HSE06 predicts that PbCdAu6 [No. 25] has a density of states within about 0.2 eV of the Fermi level of 0.295 states/eV per atom, a shear modulus (Hill average) of 14.56 GPa, a Young's modulus (Hill average) of 41.38 GPa, a Poisson's ratio (Hill average) of 0.421, a longitudinal speed of sound in a polycrystal of 2.572 km/s and a transverse speed of sound in a polycrystal of 0.950 km/s. PBEsol predicts that Ag2Bi2ZrO4Se2 [I4/mmm] (-1.5% biaxial strain in the (001) plane) has an onset of strong absorption (10 per μm) of 1.383 eV, a reflectance at 589 nm of 35.48 %, a refractive index at 589 nm of 3.812, a refractive index at 193 nm of 1.771 and an extinction coefficient at 193 nm of 1.909. PBEsol predicts that HfY2MgO6 [No. 146] has an onset of strong absorption (10 per μm) of 5.097 eV, a reflectance at 589 nm of 13.16 %, a refractive index at 589 nm of 2.139, an extinction coefficient at 589 nm of 0.000, a refractive index at 193 nm of 2.613 and an extinction coefficient at 193 nm of 1.159. r2SCAN gives AuLa3N3 [No. 123] (+2.25% strain along [100], no Poisson relaxation) a mean distance to the nearest neighbour of 2.339 Å, a shortest distance from N to its first shell of neighbours of 2.095 Å and a longest distance from N to its first shell of neighbours of 2.694 Å. r2SCAN predicts that Au2Ni [No. 65] (Amm2 atomic arrangement) has a formation energy of 0.12 eV/atom. PBEsol predicts that Al3CoAg2 [No. 123] has an elastic constant C13 of 111.3 GPa, an elastic constant C33 of 140.8 GPa, an elastic constant C44 of 67.39 GPa, a largest spin moment on one atom of 0.568 μB, a Poisson's ratio (Hill average) of 0.323 and a longitudinal speed of sound in a polycrystal of 5.365 km/s. r2SCAN predicts that L10 FePt [P4/mmm] (at 8 GPa) has a magnetic moment of 1.78 μB/atom. Measurements on FePt (P4/mmm) at ambient pressure find a net moment of 1.7 μB/atom. MS2 gives Ni4Pt [No. 87] (+1.6% biaxial strain parallel to (001)) a magnetic moment of 0.73 μB/atom. PBEsol predicts that Cs2K2HgSb2 [R-3m] has an elastic constant C13 of 7.03 GPa, an elastic constant C33 of 30.70 GPa, an elastic constant C44 of 1.91 GPa, a Poisson's ratio (Hill average) of 0.340, a longitudinal speed of sound in a polycrystal of 2.135 km/s and a transverse speed of sound in a polycrystal of 1.052 km/s. r2SCAN gives LuLaSb2 [No. 123] a density of states within about 0.2 eV of the Fermi level of 0.088 states/eV per atom, a shear modulus (Hill average) of 36.69 GPa, a Young's modulus (Hill average) of 91.28 GPa, an elastic constant C11 of 106.6 GPa, an elastic constant C12 of 54.69 GPa and an elastic constant C13 of 17.12 GPa. PBEsol gives Al5PtCo2Ir2 [No. 12] a density of states within about 0.2 eV of the Fermi level of 0.324 states/eV per atom. GFN1-xTB (tight binding) predicts that Ga6As3P2Sb [No. 8] (+2% axial strain in the [001] direction) has a volume of 25.6 Å³/atom. PBEsol predicts that CdPb2SeO6 [No. 225] has a volume of 12.9 Å³/atom. DD-RSH-CAM predicts that CsICl6 [No. 148] (-4.5% biaxial strain parallel to (0001)) has an onset of strong absorption (10 per μm) of 4.391 eV, a reflectance at 589 nm of 13.16 %, a refractive index at 589 nm of 2.138, an extinction coefficient at 589 nm of 0.000, a refractive index at 193 nm of 2.825 and an extinction coefficient at 193 nm of 0.931. EAM (force field) predicts that Cu6Co [No. 69] (remark: doubtful: it relaxed to a cell whose proportions differ from the given one's by over 8%) has a volume of 12.2 Å³/atom. OFR2 gives Rh2NiPtAl4 [Amm2] (at 10 GPa) a calculated band gap of 0.00 eV. SevenNet-0+D3(BJ) (machine-learned potential) gives ZrSb2O6F2 [No. 164] a bulk modulus of 48 GPa. r2SCAN+rVV10 gives SnSiTe3 [No. 162] (-1.5% biaxial strain parallel to (0001)) a lattice constant a of 7.007 Å, a lattice constant c of 7.306 Å, a density of 5.661 g/cm³, a mean distance to the nearest neighbour of 2.584 Å, a shortest distance from Si to its first shell of neighbours of 2.330 Å and a longest distance from Si to its first shell of neighbours of 2.508 Å. LDA gives CuPtBa2 [No. 160] a formation energy of -0.43 eV/atom. AM05 gives Co2CdAsP [No. 107] (remark: doubtful: it includes the strain energy of another functional's geometry) a formation energy of -0.24 eV/atom. LAK gives Hg2Pb2SeTe3 [No. 115] a formation energy of -0.16 eV/atom. LDA predicts that WTaHf2S8 [No. 156] has a formation energy of -1.46 eV/atom. LDA gives HfFeMnGe2 [No. 119] a lowest optical phonon at the zone centre (negative if imaginary) of 102.8 cm⁻¹. r2SCAN+SOC predicts that VHfS2Se2 [No. 164] has a magnetic moment of 0.18 μB/atom. PET-OMat-S (machine-learned potential) gives Ga6Co5Fe [No. 71] a formation energy of -0.24 eV/atom. r2SCAN gives AlBiBaS4 [No. 12] a formation energy of -1.27 eV/atom. HSE06 predicts that BaCaY4O8 [F-43m] has a bulk modulus of 115 GPa. HSE06 predicts that La5Se4S [No. 139] (remark: doubtful: it includes the strain energy of another functional's geometry) has a formation energy of -2.22 eV/atom. PBEsol predicts that Ni2CuPtFe [No. 6] (ordered Pm structure with 43% unlike-atom pairs) has a volume of 12.0 Å³/atom. HSE06+D3(BJ) predicts that C5H5Br2N [No. 29] has a volume of 13.1 Å³/atom. Experimentally, C5H5Br2N (Pca21) has a volume of 13.58 Å³/atom (297 K, diffraction). r2SCAN gives Nb2La2BaO9 [No. 139] (+1% axial strain in the [100] direction) an energy relative to the unstrained cell of 1.073 meV/atom and a uniaxial stress, positive in tension of 2.544 GPa. r2SCANh predicts that CF4 [Cmc21] has a calculated smallest direct gap of 11.42 eV.